First-principles data

We ran EAM (force field) on Cu2FeAl (Fm-3m) (remark: not the ground state) and found that its average volume per atom is 13.0 Å³/atom. When Mg<sub>2</sub>ZrPbO<sub>6</sub> (R3) (+2% (0001) biaxial strain) is calculated with SCAN, the average volume per atom is 12.0 Å³/atom. When BiPTe<sub>3</sub> (R3m) is calculated with HSE06+D3, the average volume per atom is 29.3 Å³/atom. When Mo<sub>4</sub>IrRhCu<sub>2</sub> (P4/mmm) (-4.5% (001) biaxial strain) is calculated with r2SCAN, the average volume per atom is 13.5 Å³/atom. When C7H6N4S (P-1) at ambient pressure is measured, the volume is 11.13 Å³/atom (100 K, diffraction). We ran r2SCAN+D3(BJ) on C7H6N4S (P-1) (at 1.5 GPa) and found that its average volume per atom is 9.7 Å³/atom. We ran r2SCAN0 on CrNiF6 (R-3) (-2% biaxial strain in the (0001) plane) and found that its average volume per atom is 11.2 Å³/atom. We ran BEEF-vdW on Nb<sub>2</sub>CrSi<sub>6</sub> (C222) and found that its average volume per atom is 13.8 Å³/atom. Measurements on C6H4N2O4 (P21/c) at ambient pressure find a volume of 10.37 Å³/atom (90 K, diffraction). We ran r2SCAN+D4 on C<sub>6</sub>H<sub>4</sub>N<sub>2</sub>O<sub>4</sub> (P2<sub>1</sub>/c) (at 1.5 gigapascals) and found that its average volume per atom is 9.4 Å³/atom. In experiments on unstrained Sn2Cu5S7 (C2), the volume is 19.59 Å³/atom (293 K, diffraction). We ran WC on Sn2Cu5S7 (C2) (+1.2% biaxial strain in the (100) plane) and found that its average volume per atom is 19.6 Å³/atom. We ran HSEsol on Ta4Os2NiPdSn4 (I-4) and found that its average volume per atom is 18.9 Å³/atom. When Ti6GaSi (P-6m2) is calculated with TM, the average volume per atom is 15.7 Å³/atom. When Cu<sub>2</sub>SrSe<sub>2</sub> (P-3m1) is calculated with WC, the average volume per atom is 20.3 Å³/atom. When unstrained Te (P3121) is measured, the volume is 33.99 Å³/atom (diffraction). When Te (P3<sub>1</sub>21) (uniaxial [0001] strain of -1.2%) is calculated with PBEsol+D3 (remark: doubtful: it relaxed to a cell whose proportions differ from the given one's by over 8%), the average volume per atom is 30.9 Å³/atom. We ran PBEsol on Ca<sub>2</sub>MnSbO<sub>6</sub> (C2/m) (remark: not the ground state) and found that its average volume per atom is 11.7 Å³/atom. When TiTaMoIr (F-43m) is calculated with r2SCAN, the average volume per atom is 15.7 Å³/atom. We ran r2SCAN+rVV10 on Hf<sub>6</sub>NiPt (Pm-3) and found that its average volume per atom is 18.9 Å³/atom.